1. Na₂SbAsSe₄ [No. 2]: r²SCAN+rVV10 net spin moment 0.00 μ_B/atom
2. BaCd₄S₅ [No. 115]: r²SCAN+rVV10 bulk elastic modulus 59 GPa
3. (110) Cs₄Te₂Se₃S surface [No. 6]: r²SCAN+rVV10 specific surface energy 0.29 J m-2
4. Li₂PtSi [No. 216]: r²SCAN E_form -0.70 eV per atom
5. sillimanite (Al₂SiO₅): r²SCAN, at 300 K with vibrations mean atomic volume at T = 300 K (r²SCAN, lattice vibrations included) 10.47 Å^3/atom; vs measured: volume 10.35 Å³/atom (diffraction)
6. Re2OsIr [Pmm2]: r²SCAN modulus of rigidity 257 GPa, Young's modulus 637 GPa
7. MnGe₃O₈ [No. 65], temperature: 300: HSE06 four-phonon scattering fraction for heat-carrying phonons at 300 K (BTE, HSE06) 2.4 %, Λ_50 at 300 K (phonon BTE, HSE06) 77.9 nm
8. TiNiCu₂ [No. 139]: r²SCAN root-mean-square band velocity at E_F 3.39 10⁵ m/s, ω_p (E ∥ a) 4.59 eV, b-axis plasma frequency 4.59 eV, intraband plasma frequency for c-axis polarisation 2.23 eV
9. CsKCl [R3m]: vdW-DF3-opt2 net spin moment 0.00 μ_B/atom
10. Li₂VO₂ [No. 164]: r²SCAN+U density 3.68 g/cm3, energy above the lowest-energy combination of other phases 67 meV per atom
11. wolframite-type scandium orthotantalate [No. 13]: Boltzmann equation in r²SCAN wave-like tunneling fraction of the lattice thermal conductivity at 300 K from the Boltzmann transport equation with r2SCAN 4.09 %, lattice thermal conductivity anisotropy ratio κ_max/κ_min at 300 K (BTE, r2SCAN) 1.77, smallest principal value of the lattice thermal conductivity tensor at 300 K from the Boltzmann transport equation with r²SCAN 6.74 W m-1 K-1, mean relative phonon linewidth at 300 K (BTE, r2SCAN) 1.58 %, lattice thermal conductivity (κ_xx + κ_yy + κ_zz)/3 at 300 K in r2SCAN 9.4 W m-1 K-1
12. CaNbO2N [Pmc21]: r²SCAN net spin moment 0.00 μ_B/atom
13. ZnAlSbTe [R3m]: r²SCAN's bands fitted to HSE06's (with spin-orbit coupling) input bandgap (HSE06+SOC) 1.81 eV
14. thionyl difluoride [No. 31]: r²SCAN+rVV10 density 2.32 g/cm3, energy above the lowest-energy combination of other phases 8 meV per atom, E_coh 3.57 eV per atom
15. KNa₂Pb₃Mg₃In₃Se₁₂ [No. 74]: r²SCAN net spin moment 0.00 μ_B/atom
16. Mg₂WMoN₄ [No. 187]: HSE06 computed minimum vertical gap between the valence and conduction bands 2.29 eV